Calculated properties

Q: What does GGA-PBE give for C4Nb2TaTi (P2/m) (+1.6% equibiaxial strain in (010))?
A: The density of electronic states g(E) within roughly 0.2 eV on either side of the Fermi level is 0.350 states/eV per atom, the strain energy E_s is 10.20 meV/atom and the average of the two in-plane principal stresses (tension taken as positive) is 9.477 GPa.

Task: estimate the HSE result for a two-dimensional structure of GeSe (under an in-plane biaxial strain of +1.5%).
Answer: theoretical direct band gap 1.411 eV

Q: What does LDA give for F2N2SiTi (Cmmm) (lattice fixed to that of SiGeN2F2)?
A: The density of electronic states g(E) within roughly 0.2 eV on either side of the Fermi level is 0.325 states/eV per atom and the largest atomic spin magnetic moment is 0.000 μB.

Q: What does HSE06@PBE give for NaO8Ta3 (Pmmn) ([010] axis strained uniaxially by -2.4%)?
A: The theoretical band gap is 5.0 eV.

Task: estimate the PW91 result for ordered Ga0.5Al0.5Sb (R3m) (remark: doubtful: the gap is so narrow that the bands may be crossed or inverted).
Answer: theoretical band gap 0.1 eV

Task: estimate the PBEsol+U result for As2FeMnO6 (Cm).
Answer: theoretical band gap 0.0 eV

Task: estimate the PBE+D3(BJ) result for BiTe4V (P-6m2).
Answer: mean atomic volume 27 Å3/atom

Q: What does rev-vdW-DF2 give for Nb2SSe2Te (P3m1) (P3m1 chemical order, 27% hetero-pairs)?
A: The density of electronic states g(E) within roughly 0.4 eV on either side of the Fermi level is 0.778 states/eV per atom and the total energy with respect to the P3m1 configuration with 8% unlike-atom pairs is -3.003 meV/atom.

Task: estimate the rev-vdW-DF2 result for NbS7SeW3 (P3m1) ([11-20] axis strained uniaxially by -0.8%).
Answer: density of electronic states g(E) within roughly 0.4 eV on either side of the Fermi level 0.211 states/eV per atom, strain energy E_s 0.790 meV/atom and tension-positive uniaxial stress -1.585 GPa

Task: estimate the PBE+D3(BJ) result for cinnabar (HgS) (-2% equibiaxial strain in (0001)).
Answer: perpendicular strain ε_⊥ along the (0001) normal 1.383 %

Q: What does PET-OMAD-S (machine-learned potential) give for CaAl2 (I4/mmm) (remark: without LO-TO splitting)?
A: The highest Γ-point phonon frequency is 254 cm-1.

Task: estimate the GGA-PBE result for Ca2O6ScV (I4/m) (+2% biaxial (001) strain at constant perpendicular cell length).
Answer: average nearest-neighbour interatomic distance 2.033 Å, smallest first-neighbour distance of oxygen 1.877 Å and longest center-to-vertex distance in the O coordination polyhedron 2.122 Å

Task: estimate the SevenNet-l3i5 (machine-learned potential) result for Al4AsP2Sb (Pmm2) ([010] axis strained uniaxially by +1%).
Answer: mean atomic volume 24 Å3/atom

Task: estimate the r²SCAN result for Zr5TaC4 (P3m1) (at 3 GPa).
Answer: relative volume variation -2.007 %

Task: estimate the r2SCAN+rVV10 result for SSeSn (P-3m1) (+0.5% equibiaxial strain in (0001)).
Answer: theoretical direct band gap 1.445 eV

Task: estimate the PBE+D3(BJ) result for O3W (Cmcm) (remark: without LO-TO splitting).
Answer: highest Γ-point phonon frequency 1010 cm-1

Task: estimate the PET-OMAD-S (machine-learned potential) result for Mg3SeTe2 (P3m1).
Answer: mean atomic volume 31 Å3/atom

Task: estimate the GGA-PBEsol result for CoNiSi6Ti (I4mm) (at 6 gigapascals).
Answer: mean atomic volume 13 Å3/atom

Task: estimate the r2SCAN+D3(BJ) result for BrMoTe4 (P-1) (at 2 gigapascals).
Answer: cell parameter a 6.778 Å, length of lattice vector b 7.627 Å, cell length c 7.642 Å, density 6.702 g/cm³, average nearest-neighbour interatomic distance 2.747 Å and smallest first-neighbour distance of bromine 2.933 Å

Q: What does r²SCAN give for ordered AlP0.5Sb0.5 (R3m)?
A: The density is 3.467 g/cm³, the average nearest-neighbour interatomic distance is 2.452 Å, the cell parameter a is 4.113 Å, the cell length c is 20.28 Å and the average of the 4 shortest interatomic distances from the Al site is 2.528 Å.

When BCo2 (I4/mcm) is measured, the net moment is 0.54 μB/atom (at a low temperature, by magnetometry, on a single crystal).
Task: estimate the GGA-PBE result for BCo2 (I4/mcm).
Answer: magnetic moment 0.6 μB per atom

Q: What does GFN1-xTB (tight binding) give for ε-NTi2 ([100] axis strained uniaxially by -3%)?
A: The lowest optical-branch frequency at the BZ center (negative for an imaginary mode) is 137.9 cm-1.

Q: What does GGA-PBEsol give for GeSi3TaTi3 (Pmm2)?
A: The cell parameter a is 3.576 Å, the length of lattice vector b is 4.429 Å, the cell length c is 7.517 Å, the density is 6.714 g/cm³ and the average nearest-neighbour interatomic distance is 2.577 Å.

Task: estimate the GLLB-SC result for Ga3AlP3As (Cm) (+2.4% biaxial strain in the (001) plane).
Answer: theoretical band gap 2.0 eV

Task: estimate the PBE0@PBE result for O6Si2Sn (C2) ([001], [010] shear strain component = +3.6%).
Answer: theoretical band gap 6.0 eV

As measured, Al2Ba3Sn2 (Immm) has a volume of 35.41 Å³/atom (diffraction).
Q: What does PET-MAD-S 1.6 (machine-learned potential) give for Al2Ba3Sn2 (Immm)?
A: The mean atomic volume is 36 Å3/atom.

Task: estimate the GGA-PBE result for SrCaTi2O6 (Cmmm) (+2% biaxial strain in the (001) plane, other dimensions held).
Answer: theoretical direct band gap 1.970 eV

In experiments on RbAlO2 (Fd-3m), the volume is 15.47 Å³/atom (diffraction).
Task: estimate the PET-OMAD-S (machine-learned potential) result for RbAlO2 (Fd-3m).
Answer: mean atomic volume 16 Å3/atom

When FeRh (Pm-3m) is measured, the volume is 13.41 Å³/atom (diffraction).
Q: What does LDA give for FeRh (Cmmm)?
A: The mean atomic volume is 12 Å3/atom.

Q: What does rev-vdW-DF2 give for MnPtBi (P42/mmc)?
A: The ΔE_f is 0.1 eV per atom.

Task: estimate the GGA-PBEsol result for B2FeNi3 (Fmm2) ([010] axis strained uniaxially by +1%) (remark: not the ground state).
Answer: mean atomic volume 9 Å3/atom

Task: estimate the PBE+U result for CrF7K3 (P4/mbm).
Answer: cell parameter a 8.046 Å and cell length c 5.663 Å